[PBE] MgSiN2 (space group #156), +0.5% (0001) biaxial strain: calculated direct band gap = 1.458 eV; vs expt.: MgSiN2 (Pna21): smallest direct gap 6.35 eV (film, optical transmittance)
[PBE+D3] SrCaO2 (space group P-6m2), +2% uniaxial strain along [1-100], other dimensions held: calculated direct band gap = 3.171 eV
[GW (G0W0 from LDA)] cubic perovskite TiSrO3, -2% (001) biaxial strain: calculated direct band gap = 3.858 eV; vs expt.: unstrained TiSrO3 (cubic perovskite, Pm-3m): smallest direct gap 3.75 eV
[HSE06] tetragonal SrHfO3 (space group I4/mcm): calculated direct band gap = 5.632 eV; vs expt.: SrHfO3 (Pnma): band gap 6.1 eV (film, spectroscopic ellipsometry)
[HSE06@PBE] Zr2GeSiO8 (space group #82), -1.5% (110) biaxial strain: calculated direct band gap = 6.197 eV
[HSE06@PBE] SnGeS4 (space group #10), [010], [001] shear strain component = +4.5%: calculated direct band gap = 1.760 eV
[HSE06@PBE] SnGeSi2O8 (space group Pm), +1% biaxial strain in the (010) plane: calculated direct band gap = 3.708 eV
[PBEsol] HfGeTi2O8 (space group P422), on the lattice of HfZrTi2O8: calculated direct band gap = 0.340 eV
[revPBE+D3(BJ)+U] In5CuSe8 (space group #111): calculated direct band gap = 0.467 eV; vs expt.: In5CuSe8 (P-42m): band gap 1.32 eV (film)
[GW (G0W0 from PBE)] CuLiBr2 (space group #115), biaxially strained by +1.5% in the (001) plane, cell otherwise fixed: calculated direct band gap = 3.091 eV
[PBE0@PBE] cubic MoLiCsO4: calculated direct band gap = 6.846 eV; vs expt.: optical gap 4.2 eV (single crystal, optical absorption edge)
[LDA (VWN)] Hf2SnBaO6 (space group #123), under 2 GPa pressure: calculated direct band gap = 3.138 eV
[PBEsol0] HgCd5Se3Te3 (space group #8): calculated direct band gap = 1.349 eV
[HSE06@PBE] Al3Ga5N8 (space group #156), +1% axial strain in the [1-100] direction: calculated direct band gap = 3.716 eV
[PBEsol0] In4P2AsSb (space group #25): calculated direct band gap = 0.498 eV
[HSE06@PBE] Ge5Si3 (space group #25), -1.5% axial strain in the [100] direction: calculated direct band gap = 1.055 eV
[HSEsol] brookite TiO2 (space group Pbca): calculated direct band gap = 3.755 eV; vs expt.: band gap 3.23 eV (brookite)
[r2SCAN] PbMgSSe (space group #156), at the lattice parameters of MgCdSSe: calculated direct band gap = 1.461 eV
[PBE0@PBE] MoW3Se7Te (space group #156), +1% axial strain in the [1-100] direction: calculated direct band gap = 2.260 eV
[PBE+rVV10L] HfZr3S8 (space group C2/c): calculated direct band gap = 0.892 eV
[GLLB-SC] ZnMg3S3Se (space group #25), biaxially strained by -3% in the (001) plane, cell otherwise fixed: calculated direct band gap = 5.034 eV
[HSE06@PBE] zinc-blende InP, +1.5% axial strain in the [110] direction: calculated direct band gap = 1.151 eV; vs expt.: unstrained InP (F-43m): band gap 1.3 eV (300 K)
[PBE] CeOSe (space group #216): calculated direct band gap = 0.976 eV
[PBE0@PBE] AlGaO3 (space group #146), at the lattice parameters of InAlO3: calculated direct band gap = 4.885 eV; vs expt.: AlGaO3 (alloy, R-3c): band gap 6.45 eV (film, XPS energy-loss onset)